Calculated properties

Ge₂Si (P-62m, #189)
functional: PBEsol
density: 5.484 g/cm³
mean distance to the nearest neighbour: 2.681 Å
lattice constant a: 7.104 Å
lattice constant c: 3.603 Å
mean distance from the Ge site to its first shell of neighbours: 2.864 Å

TiWN2 (P-6m2)
functional: r2SCAN+SOC
density of states within about 0.2 eV of the Fermi level: 0.407 states/eV per atom
mean Fermi velocity: 5.479 10⁵ m/s

LiAgAl₂S₄ (lithium silver aluminum sulfide) (I-4, #82)
functional: HSE06
computed smallest direct gap: 4.131 eV

PbTiF₆ (lead titanium fluoride) (Fm-3m, #225), -3% uniaxial strain along [001]
functional: HISS
computed band gap: 5.8 eV

RhSb (rhodium antimonide) (P6₃/mmc, #194)
functional: BEEF-vdW
lowest optical phonon at the zone centre (negative if imaginary): 93.10 cm⁻¹

InGaY₄N₆ (indium gallium yttrium nitride) (Cm, #8)
functional: r2SCAN
hole mass (harmonic mean over directions): 0.562 m_e

BaNiGa (P63/mmc)
functional: PBEsol
formation energy: -0.2 eV per atom

Cu₂CdGeSe₃Te (Cm, #8), +1% uniaxial strain along [010], other dimensions held
functional: PBEsol
lowest optical phonon at the zone centre (negative if imaginary): 44.35 cm⁻¹

anti-CdCl2-type Y₂C
functional: MS0
density of states within about 0.2 eV of the Fermi level: 0.692 states/eV per atom
mean Fermi velocity: 1.992 10⁵ m/s

β-As₂Te₃, +1.6% biaxial strain in the (0001) plane, other dimensions held
functional: LDA
remark: without LO-TO splitting
highest zone-center phonon frequency: 191 cm⁻¹
experimental value: unstrained As2Te3 (R-3m): highest zone-centre phonon 198.3 cm⁻¹ (powder, 295 K, Raman scattering)

Pt-Ni-Zn compound Pt₂NiZn (Cmmm, #65)
functional: vdW-DF2
density of states within about 0.2 eV of the Fermi level: 1.131 states/eV per atom
mean Fermi velocity: 2.978 10⁵ m/s
Drude plasma energy (mean over directions): 5.105 eV
resistivity times mean free path, ρλ (mean over directions): 7.387 10⁻¹⁶ Ω m²

Hf-Ag-Ga compound Hf₂AgGa (Fm-3m, #225)
functional: AM05
remark: without LO-TO splitting
highest zone-center phonon frequency: 171 cm⁻¹

Ag₂CdSnS₃Se (Cm, #8)
functional: PBEsol
formation energy: -0.3 eV per atom

YAsTe (P4/nmm, #129), at 4.5 GPa
functional: rev-vdW-DF2
volume: 23 Å³ per atom

MgHfPt4Zn2 (P4/mmm)
functional: PBEsol
formation energy: -0.8 eV per atom

In₂SbBi (I-42d, #122)
functional: AM05
volume: 37 Å³ per atom